orthorhombic N8Si6Sr (#44) / DFT-r2SCAN / theoretical density 3.47 g/cm3 / signed distance to the hull of all other phases (positive above) -4 meV atom⁻¹ / cohesive energy 5.84 eV per atom
monoclinic As2BRb3 (#15) / the RPA on the volume (on PBEsol's orbitals) / equilibrium volume V0 within the random phase approximation (RPA) 34.11 Å3/atom; vs observed: volume 34.62 Å³/atom (diffraction)